DFT results

| Crystal | Symmetry | System | Method | Result | experiment |
|---|---|---|---|---|---|
| ZrPd4Al3 | R-3m | - | r2SCAN meta-GGA | calculated electronic band gap 0.00 eV | - |
| VSn2 | I4/mcm | - | SevenNet-0 (machine-learned potential) | volume 20.5 Å³/atom | VSn2 (Fddd): volume 20.24 Å³/atom (diffraction) |
| Ag2SnSbTe4 | P2/m | neutral Ag on the Sb site (Ag_Sb), 32-atom host supercell | DFT (PBEsol) | DOS within ~0.4 eV of E_F 0.402 states/eV per atom | - |
| TaAg2Cu | P4/mmm | - | N12 | DOS within ~0.4 eV of E_F 0.534 states/eV per atom | - |